First-principles data

PET-OMat-S (machine-learned potential) gives monoclinic dicobalt triselenide (P2₁/m) (+0.5% uniaxial strain parallel to [001]) an average volume per atom of 17.4 Å³/atom. DFT-PBEsol gives orthorhombic Nb₃Mo₂Ru (Cmmm) a computed E_g of 0.00 eV. DFT-PBEsol gives cubic calcium fluorotitanate (Fm-3m) an average volume per atom of 17.4 Å³/atom. When CaTiF6 (R-3m) is measured, the volume is 16.99 Å³/atom (diffraction). DFT-PBEsol gives monoclinic K₃Rb₃H₄Br₂ (C2) a bulk modulus of 13 GPa. PBEsol+DMFT gives tetragonal Ta₂CrFe (P4₂/mmc) a largest persistent d-electron local moment in the paramagnet of 0.424 μB, a largest instantaneous d-shell moment m_inst of 1.816 μB and a quasiparticle mass renormalisation of 1.390. PBEsol+DMFT gives trigonal Ag₅RhPt₂ (P3m1) a largest persistent d-electron local moment in the paramagnet of 0.353 μB, a largest instantaneous d-shell moment m_inst of 1.310 μB and a quasiparticle mass renormalisation of 1.267. rev-vdW-DF2 predicts that hexagonal cadmium(II) selenide (P6₃/mmc) (remark: doubtful: the gap is so narrow that the bands may be crossed or inverted) has a computed direct gap E_g,dir of 0.297 eV. In the lab, CdSe (hexagonal, P63mc) shows a band gap of 1.7 eV. evGW0@r2SCAN gives trigonal ZrAs₂O₆F₂ (P-3m1) (+2.4% [0001] uniaxial strain, lateral dimensions fixed) a computed direct gap E_g,dir of 7.354 eV. vdW-DF2 gives AlGaSe2 (Cm) a hole effective mass (harmonic mean over directions) of 0.399 m₀. PBEsol+D3 gives trigonal silver gallate (P3m1) a computed E_g of 0.49 eV. In experiments on AgGaO2 (α, R-3m), the band gap is 2.4 eV. HSE06+D3 gives monoclinic As₄Te₅ (P2₁/m) an average volume per atom of 33.3 Å³/atom. SevenNet-l3i5 (machine-learned potential) gives monoclinic NiAu₆In₂ (C2/m) a ΔE_f of -0.11 eV atom⁻¹. DFT-r2SCAN predicts that monoclinic HgSnSTe (P2₁/m) has an electronic density of states near the Fermi level (within about 0.2 eV) of 0.284 states/eV per atom. r2SCAN+rVV10 predicts that monoclinic MgV₅O₁₂ (C2) (+1% uniaxial strain parallel to [100]) has a net spin moment of 0.17 μB per atom. PET-MAD-S 1.6 (machine-learned potential) predicts that tetragonal Zr₂WAl₂ (P4/mbm) has an average volume per atom of 18.5 Å³/atom. MACE-MPA-0+D3(BJ) (machine-learned potential) predicts that orthorhombic C₄H₁₆Cl₆N₂Pt (Immm) has an average volume per atom of 13.6 Å³/atom. DFT-HSE06 gives triclinic Sr₄As₂ClBr (P-1) (under 3 GPa) a d_max from Br to its first coordination shell of 3.250 Å and a volume change of -7.343 %. DFT-PBEsol gives monoclinic Sc₂TaNbN₄O₂ (Pm) (remark: without LO-TO splitting) a top zone-centre optical mode of 855 1/cm. optB88-vdW gives CS2 (Pbcn) (at 1.5 GPa) an average volume per atom of 22.7 Å³/atom. HSE12s gives BaCa2NP (P4/mmm) (at 3 GPa) a computed E_g of 0.47 eV. PET-OMat-S (machine-learned potential) gives tetragonal Fe₃Co₄Si (I4/mmm) an average volume per atom of 11.3 Å³/atom. PET-OMat-S (machine-learned potential) predicts that tetragonal AlBN₂ (P-4m2) (ε_biax = -1.5% in the (110) plane) has an elastic strain energy of 5.975 meV per atom and a mean in-plane stress σ_∥ (positive = tensile) of -7.878 GPa. PET-OMat-S (machine-learned potential) gives orthorhombic MoCu₅ (Cmmm) an average volume per atom of 12.6 Å³/atom. DFT-r2SCAN predicts that cubic Fe₇InN₂ (Fm-3m) (+1.5% biaxial strain in (001), no Poisson relaxation) (remark: doubtful) has a net spin moment of 1.73 μB per atom.